Computed values

Calculations on Cd5PbS2Se4 (space group Cm) (uniaxial strain ∥ [010]: -1.5%) with r2SCAN yield a lattice parameter along the a axis of 19.05 angstrom, a length of lattice vector b of 4.243 angstrom, a c of 8.737 angstrom, a theoretical density of 5.490 g/cc, an average nearest-neighbor distance of 2.615 angstrom and a d_min(Cd–first shell) of 2.519 angstrom.

Calculations on TiO2-II (uniaxial ε_[001] = +1.6%, ε⊥ = 0) with PBEsol yield a static dielectric constant ε0 of 84.0. Experiment gives unstrained TiO2 (rutile, P42/mnm) a static permittivity of 100 (298 K).

Calculations on cubic TiSrO3 (at 4.5 GPa) with PBEsol (remark: doubtful) yield a harmonic average of the effective mass of holes over crystal directions of 1.094 m₀.

With PBEsol, we obtain for MgSnN2 (space group R3m) a cell volume per atom of 14.1 Å³/atom.

Calculations on BiLiF6 (space group R-3) with PBEsol yield a lattice parameter along the a axis of 5.187 angstrom, a c of 14.05 angstrom, a theoretical density of 5.021 g/cc and an average nearest-neighbor distance of 2.020 angstrom. As measured, it has a = 5.181, c = 13.99 Å (diffraction).

Calculations on Bi2Te3 (space group R-3m) (+0.8% biaxial strain in the (0001) plane) with HSE06@PBE yield a calculated VBM–CBM gap of 0.48 eV. Experiment gives unstrained Bi2Te3 (tetradymite-type, R-3m) a band gap of 0.13 eV (300 K).

With rev-vdW-DF2, we obtain for ScGe2SbTe5 (space group P3m1) (-0.5% isotropic strain within the (0001) plane) a cell volume per atom of 29.0 Å³/atom.

With LDA, we obtain for Rb2SbNbO6 (space group Fm-3m) (remark: doubtful: it includes the strain energy of another functional's geometry) a formation energy per atom of -2.32 eV per atom.

Calculations on Ti5Pt5Ge3Si2 (space group R3m) with PBEsol yield a lattice parameter along the a axis of 4.161 angstrom, a c of 51.01 angstrom, a theoretical density of 9.695 g/cc, an average nearest-neighbor distance of 2.530 angstrom, a d_min(Ti–first shell) of 2.504 angstrom and a longest Ti–neighbour distance in the first coordination sphere of 2.593 angstrom.

Calculations on VSiC2 (space group P3m1) with PBEsol yield a formation energy per atom of 0.03 eV per atom.

With LDA, we obtain for Al2InBAs4 (space group R3m) a lattice parameter along the a axis of 3.901 angstrom, a c of 38.71 angstrom, a theoretical density of 4.681 g/cc and an average nearest-neighbor distance of 2.318 angstrom.

With PBEsol, we obtain for MoW (space group Pmm2) (uniaxial strain ∥ [010]: -2.4%) a cell volume per atom of 15.4 Å³/atom.

With PBE+U, we obtain for SrEu2C18 (space group P4/mmm) a largest local spin magnetic moment μ_spin of 6.680 μ_B.

Calculations on a 2D form of MoSSe with GFN1-xTB (tight binding) yield a harmonic average of the effective mass of holes over crystal directions of 1.582 m₀.

Calculations on Mn2KRb2F7 (space group I4/mmm) with r2SCAN yield a net spin moment of 0.00 μ_B/atom.

Calculations on 2H-GaAs with PBEsol yield an elastic stiffness coefficient c33 of 141.9 GPa and an elastic stiffness coefficient c44 of 33.49 GPa.

With PBEsol, we obtain for Lu2La2N3F3 (space group Pm) (-2% isotropic strain within the (001) plane) an average electron effective mass of 0.73 m₀.

With GFN1-xTB (tight binding), we obtain for BN (space group F-43m) (at 3 GPa) a harmonic average of the effective mass of holes over crystal directions of 0.742 m₀.

With PBEsol, we obtain for AlGaInP3 (space group P3m1) a cell volume per atom of 22.1 Å³/atom.

With PBEsol, we obtain for beta-Si3N4 (space group P6_3/m) (at 10 GPa) a cell volume per atom of 10.1 Å³/atom. Experiment gives Si3N4 (P63/m) at ambient pressure a volume of 10.39 Å³/atom (150 K, diffraction).

Calculations on Ga4N3Bi (space group P-4m2) with rev-vdW-DF2 yield a calculated VBM–CBM gap of 0.00 eV.

With WC, we obtain for a sheet of Al2SeS (on the lattice of Ga2SeS) (remark: doubtful) an electron affinity of 4.07 eV.

Calculations on TaTlO4 (space group Cmc2_1) (+0.8% isotropic strain within the (001) plane) with PBE yield a calculated VBM–CBM gap of 0.78 eV.

Calculations on MoWSe3Te (space group P3m1) (-3.6% biaxial strain parallel to (0001), zero out-of-plane strain) with r²SCAN+D3(BJ) yield an average nearest-neighbor distance of 2.540 angstrom, a d_min(Mo–first shell) of 2.503 angstrom and a longest Mo–neighbour distance in the first coordination sphere of 2.683 angstrom.